DFT results

We ran HSE06 on the (11-20) surface of InAl3BAs5 in R3m (7.9 Å film) and found that its conduction band minimum below the vacuum level is 3.95 eV. When Pb substituting for Mg in SrMg2Rh2 in I4/mmm (1 in 10) is calculated with r2SCAN+rVV10, the DOS within ~0.4 eV of E<sub>F</sub> is 0.386 states/eV per atom. When In6Ga6PN9As2 in P3m1 (far pair) is calculated with r2SCAN, the pair interaction energy E<sub>int</sub> (negative values indicate attraction) is 0.396 eV. We ran r2SCAN+D3(BJ) on the (100) surface of tetragonal In<sub>5</sub>Nb<sub>2</sub> in #127 (10.0 Å slab) and found that its E<sub>surf</sub> is 1.64 J m⁻². We ran MACE-MPA-0 (machine-learned potential) on orthorhombic In<sub>4</sub>LaPd<sub>2</sub>Y in #38 and found that its polycrystalline shear modulus in the Voigt-Reuss-Hill approximation is 27.60 GPa, its modulus of elasticity (Hill average) is 73.77 GPa, its Poisson's ratio (Voigt–Reuss–Hill average) is 0.336, its aggregate compressional wave velocity V<sub>P</sub> is 3.738 km/s, its transverse wave speed c<sub>T</sub> in a polycrystalline solid is 1.857 km/s and its Debye temperature Θ<sub>D</sub> from the average sound velocity is 217.1 K. When potassium incorporated on the calcium sublattice in orthorhombic CaGe<sub>2</sub>O<sub>5</sub> (substituted fraction x = 1/4) is calculated with HSE06, the calculated maximum bandgap in the neighbourhood of the Fermi energy is 2.328 eV, the calculated energy gap between occupied and unoccupied states is 2.328 eV, the M<sub>tot</sub> per cell is 1 μB and the highest spin moment of any atom is 0.479 μB. We ran PBEsol on the (100) surface of orthorhombic BCrW in #71 (4.6 Å slab) and found that its work function φ is 4.64 eV. We ran r2SCAN on Sr4Ti2MoRuO12 in I4/mmm and found that its cell volume per atom is 12.1 Å³/atom. We ran r2SCAN on the (010) surface of monoclinic Ba<sub>2</sub>PSbSn in #11 (4.6 Å slab) and found that its E<sub>surf</sub> is 0.46 J m⁻². When trigonal Ca<sub>3</sub>N<sub>2</sub> in #164 is calculated with LDA, the E<sub>form</sub> is -0.99 eV per atom. In the lab, Ca3N2 (Ia-3) shows a formation enthalpy of -429.3 kJ/mol. When the (001) surface of orthorhombic In<sub>2</sub>PdSc in #63 (7.3 Å slab) is calculated with PBEsol, the DOS within ~0.2 eV of E<sub>F</sub> is 0.679 states/eV per atom. We ran HSE06+D3 on a sheet of InBiS in C2/m (3 layers) and found that its cleavage energy is 0.26 J m⁻². We ran EAM (force field) on the (0001) surface of TaNi3 in R-3m (19.2 Å film) and found that its E<sub>surf</sub> is 2.07 J m⁻². We ran HISS+SOC on an ultrathin sheet of monoclinic BiSbSe<sub>2</sub>Te in #11 (1 ML) and found that its calculated min. direct gap is 1.241 eV. Measurements on bulk BiSbSe2Te (alloy, R-3m) find a band gap of 0.26 eV (5 K, onset of infrared transmittance). We ran r2SCAN+rVV10 on the (100) surface of tetragonal CoMoRh<sub>2</sub> in #139 (7.5 Å slab) (remark: doubtful: it includes the strain energy of another functional's geometry) and found that its E<sub>surf</sub> is 3.24 J m⁻². We ran HISS on a neutral titanium monovacancy in rhombohedral AlMo<sub>4</sub>TiW<sub>2</sub> in #166 (supercell of 32 atoms) and found that its DOS within ~0.4 eV of E<sub>F</sub> is 0.637 states/eV per atom. We ran HSE12s+SOC on a slab model of the (001) surface of AuBi (thickness ≈ 12 Å, Cu substituted for the outermost Au) and found that its work function φ is 4.30 eV. When the (001) surface of monoclinic N<sub>3</sub>NbSr<sub>2</sub> in #15 (18.7 Å slab) is calculated with r2SCAN, the E<sub>surf</sub> is 0.97 J m⁻². We ran HSE06+D3 on an ultrathin sheet of monoclinic Al<sub>2</sub>S<sub>2</sub>Se in #12 (4-layer) and found that its ⟨d<sub>NN</sub>⟩ is 2.287 angstrom, its out-of-plane distance between the outermost atoms is 17.45 angstrom and its average interlayer spacing is 4.909 angstrom. We ran HSE03+SOC on the (001) surface of ZnInGa in C2/m (17.9 Å film) and found that its work function φ is 4.06 eV. We ran PBEsol+DMFT on a neutral helium interstitial in cubic Al<sub>7</sub>Cr in #225 (supercell of 32 atoms) and found that its largest long-lived d-shell local moment in the paramagnetic state is 2.989 μB and its maximum short-time (τ = 0) d-shell moment is 3.364 μB. When a neutral Ga vacancy (site 2 of 2) in In5Ga2AlN8 in P3m1 (48-atom cell) is calculated with DSH, the calculated maximum bandgap in the neighbourhood of the Fermi energy is 0.414 eV, the calculated energy gap between occupied and unoccupied states is 0.414 eV, the M<sub>tot</sub> per cell is 3 μB and the highest spin moment of any atom is 0.664 μB. When antimony incorporated on the tellurium sublattice in a sheet of HfS<sub>2</sub>Te<sub>2</sub>Zr (25% Sb-doped) is calculated with r2SCAN+rVV10 (remark: doubtful), the work function φ is 5.60 eV. When monoclinic CoNi<sub>3</sub>Pd in #8 is calculated with PBEsol (remark: without LO-TO splitting), the highest phonon wavenumber at q = 0 (without LO–TO splitting) is 272 1/cm. When the (100) surface of orthorhombic Mo<sub>2</sub>Ta<sub>3</sub>W in #65 (11.5 Å slab) is calculated with PET-OMAD-S (machine-learned potential), the E<sub>surf</sub> is 2.83 J m⁻². We ran SOGGA on tetragonal In<sub>3</sub>Sr<sub>4</sub>Zn in #123 (remark: doubtful: it includes the strain energy of another functional's geometry) and found that its E<sub>form</sub> is -0.33 eV per atom. We ran r2SCAN on a neutral oxygen interstitial in tetragonal AuPt<sub>8</sub> in #139 (Pt-rich environment, 27 atoms per supercell) and found that its formation energy is 2.12 eV. We ran PBEsol on orthorhombic AuBa<sub>2</sub>Cu in #38 and found that its DOS within ~0.4 eV of E<sub>F</sub> is 0.718 states/eV per atom. We ran PBEsol+DMFT on N substituting for O in LiFeC2O6 in R-3 (1 in 24) (remark: not the ground state) and found that its largest long-lived d-shell local moment in the paramagnetic state is 4.728 μB and its maximum short-time (τ = 0) d-shell moment is 4.753 μB. When triclinic Cl<sub>8</sub>KPbRb<sub>2</sub>Sn in #2 is calculated with r2SCAN, the cell volume per atom is 41.3 Å³/atom. We ran PET-OMat-S (machine-learned potential) on the (100) surface of tetragonal Ag<sub>3</sub>Au<sub>4</sub>Pd in #139 (6.1 Å slab) and found that its E<sub>surf</sub> is 0.94 J m⁻². When Ge substituting for In in CuAu-ordered CuInS2 in P-4m2 (1 in 8) is calculated with PBEsol (remark: doubtful), the M<sub>tot</sub> per cell is 0.077 μB and the highest spin moment of any atom is 0.010 μB.